DFT results

Task: estimate the revPBE+D3(BJ) result for GaAl4As4Sb [R3m].
Answer: calculated band gap 0.59 eV

Q: What does GGA-PBEsol give for FePd<sub>3</sub> [No. 166]?
A: The calculated band gap is 0.00 eV.
Experimentally, FePd3 (Pm-3m) has a band gap of 0 eV (a metal, no gap).

Task: estimate the PBE0@PBE result for ordered In<sub>0.5</sub>Al<sub>0.5</sub>P [No. 156] (+1% biaxial strain in the (11-20) plane).
Answer: calculated band gap 2.70 eV
As measured, In0.5Al0.5P (alloy, F-43m) has a smallest direct gap of 2.69 eV (film, 5 K).

Q: What does GGA-PBE give for WNbO<sub>4</sub> [No. 65] (at 4 GPa)?
A: The calculated band gap is 0.00 eV.

Task: estimate the GGA-PBEsol result for WMoZn12 [R-3m] (-4.5% biaxial strain in the (0001) plane).
Answer: calculated band gap 0.00 eV

Task: estimate the MS2 result for Al<sub>2</sub>CuRu [No. 123].
Answer: calculated band gap 0.00 eV

Q: What does GGA-PBE give for Al<sub>6</sub>Ni<sub>5</sub>Co [No. 10] (-0.8% biaxial strain in the (001) plane)?
A: The calculated band gap is 0.00 eV.

Task: estimate the r²SCAN result for MnCoNi [P3m1] (+3% biaxial strain in the (0001) plane, other dimensions held).
Answer: calculated band gap 0.00 eV

Task: estimate the r²SCAN result for PdAu [Imm2].
Answer: calculated band gap 0.00 eV

Q: What does HSE give for AlScY<sub>2</sub>O<sub>6</sub> [No. 187]?
A: The calculated band gap is 4.89 eV.

Task: estimate the HSE result for a two-dimensional (2D) nanosheet of SnVSe<sub>4</sub>.
Answer: calculated band gap 0.00 eV

Q: What does r²SCAN give for rock-salt ScN [No. 225]?
A: The calculated band gap is 0.34 eV.
As measured, it has a band gap of 0.9 eV.